ScZr6TiB16 in P6/mmm was studied in DFT-r2SCAN, where its bulk elastic modulus equals 239 GPa.

In₂Sn₂S₅ in P2₁/m was studied in r2SCAN+rVV10, where its theoretical Eg^dir equals 0.99 eV.

Sc₅MgSi in P4/mmm was studied in DFT-r2SCAN, where its theoretical density equals 2.82 g/cm^3, its decomposition energy (negative if stable) equals 140 meV atom⁻¹, its E_coh per atom equals 3.97 eV per atom and its electronic DOS g(EF) equals 0.79 per eV per atom.

Within DFT-r2SCAN, TiGa₂Sn₂ in Fmmm is found to have a theoretical density of 6.10 g/cm^3, a decomposition energy (negative if stable) of 130 meV atom⁻¹, an E_coh per atom of 3.54 eV per atom and an electronic DOS g(EF) of 0.30 per eV per atom.

Within DFT-r2SCAN, TaPt₂B in P6₃/mmc is found to have a theoretical density of 17.35 g/cm^3, a decomposition energy (negative if stable) of 412 meV atom⁻¹, an E_coh per atom of 6.69 eV per atom and an electronic DOS g(EF) of 0.40 per eV per atom.

Nd2PdBi in P21/c (no spin) was studied in DFT-r2SCAN, where its theoretical density equals 9.02 g/cm^3 and its electronic DOS g(EF) equals 0.75 per eV per atom.

gallium iron oxide (FeGaO₃) in P6₃/mmc was studied in r2SCAN+U, where its bulk elastic modulus equals 201 GPa. When FeGaO3 (R3c) is measured, the bulk modulus is 223 GPa (powder, synchrotron X-ray diffraction in a diamond anvil cell).

La₂Tc₂O₇(210) in Fd3̄m was studied in DFT-r2SCAN (remark: may be polar), where its γ_surf equals 1.6 J/m2.

Within DFT-r2SCAN, Cu₃ScTi₃O₉ in P3 is found to have a shear modulus μ of 42 GPa and a Young's modulus of 111 GPa.

Mo₆AgC in Cm was studied in DFT-r2SCAN, where its E_f equals 0.0 eV per atom.

Within DFT-r2SCAN, Mg₃VO₄ in P2/c is found to have a theoretical density of 4.14 g/cm^3, a decomposition energy (negative if stable) of 10 meV atom⁻¹ and an E_coh per atom of 5.43 eV per atom.

AgZn₃O₄ in P4₂/mnm was studied in DFT-r2SCAN, where its volume per atom equals 13 A^3/atom.

Within vdW-DF3-opt2, Y₃Sc(OH)₁₂ in Pm is found to have a theoretical density of 3.70 g/cm^3 and a decomposition energy (negative if stable) of 31 meV atom⁻¹.

Ag₃Ge₂ in Cmcm was studied in DFT-r2SCAN, where its volume per atom equals 19 A^3/atom.

Cs2Pb5B4Se12 in P1 was studied in DFT-HSE06, where its theoretical Eg^dir equals 1.90 eV and its theoretical energy gap including spin-orbit interaction equals 1.47 eV.

Within DFT-r2SCAN, TiWMn₂ in Fm3̄m is found to have a bulk elastic modulus of 259 GPa.

Within DFT-r2SCAN, FeScAl2N4 in Pc is found to have an E_f of -1.3 eV per atom.

Within DFT-HSE06, pyrite-type SiN₂ is found to have a theoretical VBM–CBM gap of 6.8 eV.

BiRuO3(OH)2 in Cc was studied in DFT-r2SCAN, where its magnetic moment equals 0.0 μB per atom.

ScAs3Se6 in Pm was studied in r2SCAN+rVV10, where its volume per atom equals 25 A^3/atom.

Mg₃SnO in Pm3̄m was studied in r2SCAN+rVV10, where its E_f equals -1.2 eV per atom.

Within r2SCAN+U, TiV₂O₄ in P6₃mc is found to have a bulk elastic modulus of 151 GPa.

Within r2SCAN+rVV10, ullmannite-type IrSbSe is found to have a theoretical VBM–CBM gap of 1.5 eV.

GaSnTaO₆ in Pna2₁ was studied in r2SCAN+rVV10, where its E_f equals -2.5 eV per atom.